| Compound | Symmetry | System | Theory | Remark | Result | lab value |
|---|---|---|---|---|---|---|
| Cd2SSe | #6 | neutral V_Cd center (site 2 of 8), supercell size: 32 atoms, reference: pure elements | GGA-PBE | - | energy of formation 3.90 eV | - |
| zinc phosphide (Zn3P2) | #206 | S_P center (site 1 of 2), on 1 of 16 sublattice sites | PET-OMAD-S (machine-learned potential) | - | ΔE_sub -0.78 eV | - |
| GaAlSbAs | R3m | (11-20) surface, 8.3 Å film | HSEsol | - | calculated VBM–CBM gap 1.44 eV | - |
| WMoSe4 (tungsten molybdenum selenide) | #59 | - | HSEsol | - | calculated lowest direct bandgap 1.595 eV | WMoSe4 (alloy, P63/mmc): smallest direct gap 1.6 eV (80 K, reflectance) |
| ZrMoN2 (zirconium molybdenum nitride) | #187 | - | PET-MAD-S 1.6 (machine-learned potential) | - | G_Hill 148.9 GPa; E_Hill 363.7 GPa; elastic stiffness coefficient c11 419.2 GPa; elastic stiffness coefficient c12 146.9 GPa; elastic stiffness coefficient c13 88.17 GPa; elastic stiffness coefficient c33 472.6 GPa | - |
| YIn2N3 (yttrium indium nitride) | #71 | (001)-oriented surface, 10.0 Å thin film | vdW-DF-C09 | - | surface energy 2.32 J/m^2 | - |
| GeSi7 | #146 | neutral V_Ge center, 32-atom supercell, Si-rich conditions | GGA-PBE | doubtful: it includes the strain energy of another functional's geometry | energy of formation 2.72 eV | - |
| antimony selenobromide (SbSeBr) | #62 | neutral V_Sb center, 24-atom host supercell | LDA | doubtful | net spin magnetic moment per cell 0.333 μ_B; highest spin magnetic moment among all atomic sites 0.069 μ_B | - |
| L10 NiCu | P4/mmm | (110) surface, 7.0 Å film | GGA-PBEsol | doubtful | DOS within ~0.2 eV of EF 1.332 states/eV per atom | - |
| Mn-Pd-Li compound MnPd2Li | #225 | - | GGA-PBEsol | - | a 6.012 angstrom | - |
| In4GaP5 | R3m | (11-20) surface, 8.2 Å film | HSE06+D3(BJ)-ATM | - | calculated VBM–CBM gap 2.03 eV | bulk Ga0.2In0.8P (alloy, F-43m): band gap 1.54 eV (single crystal, 300 K, direct, absorption) |
| Co-Al compound CoAl6 | #139 | - | SevenNet-l3i5 (machine-learned potential) | - | elastic stiffness coefficient c44 15.88 GPa; Poisson's ratio (Hill) 0.380; vL (polycrystal) 6.427 km s⁻¹; polycrystalline transverse sound velocity 2.830 km s⁻¹; θD^el 383.9 K | - |
| W3Ge2Si4 | #12 | - | RPBE | doubtful | DOS within ~0.2 eV of EF 0.128 states/eV per atom | - |
| Hf2ZrTiO8 (hafnium zirconium titanium oxide) | #121 | neutral V_O center (4-fold site), 24-atom host supercell | LAK | - | calculated widest DOS gap near the Fermi level EF 2.760 eV; calculated ε(lowest unoccupied) − ε(highest occupied) 0.940 eV | - |
| Li-Ag-Cd compound LiAg2Cd | - | (110) slab, ~9 Å thick, outermost Cd replaced by Pb | GGA-PBEsol | - | electron work function 3.94 eV | - |
| Ga3AsSb2 | #156 | neutral V_Sb center (site 1 of 2), supercell size: 24 atoms, reference: pure elements | LDA | doubtful: it includes the strain energy of another functional's geometry | energy of formation 2.82 eV | - |
| MgAu2TiGe2 (magnesium gold titanium germanide) | #160 | (11-20)-oriented surface, 4.3 Å thin film | RPBE | doubtful: it includes the strain energy of another functional's geometry | surface energy 0.79 J/m^2 | - |
| Sn2PbSeTe2 | #156 | (11-20)-oriented surface, 8.8 Å thin film | RPBE | - | ionization potential 4.41 eV | - |
| spinel cobalt chromite | #227 | neutral V_Cr center, 28-atom host supercell | r²SCAN | - | average outward displacement of the defect's nearest neighbors 0.194 angstrom; largest displacement magnitude among host-lattice atoms 0.225 angstrom | - |
| bismuth oxyselenide (Bi2O2Se) | #139 | (101)-oriented surface, 3.7 Å thin film | GGA-PBEsol | - | ionization potential 5.16 eV | Bi2O2Se (I4/mmm): ionisation energy 5.1 eV (n-type, valence band level) |
| ScInN2 (scandium indium nitride) | - | (110) slab, ~9 Å thick ({100} of the parent cubic lattice), outermost Sc replaced by Ga | GGA-PBE | doubtful | electron work function 4.56 eV | - |
| CsTlI2Br | #123 | - | MACE-MPA-0 (machine-learned potential) | - | G_Hill 4.64 GPa; E_Hill 12.68 GPa; highest zone-center phonon frequency of the computed cell 110.4 cm⁻¹; Poisson's ratio (Hill) 0.367; vL (polycrystal) 2.166 km s⁻¹; polycrystalline transverse sound velocity 0.992 km s⁻¹ | - |
| CsNa2BO3 | #59 | (100)-oriented surface, 14.7 Å thin film | PBE+D3(BJ) | - | ionization potential 4.09 eV | - |
| Ru4GeSi3 | #146 | In_Ge center, on 1 of 4 sublattice sites | r²SCAN | - | a 6.695 angstrom; cell length c 8.392 angstrom; ⟨d⟩ from the doped site to its 13 NNs 2.797 angstrom; change in cell volume per atom 1.518 % | - |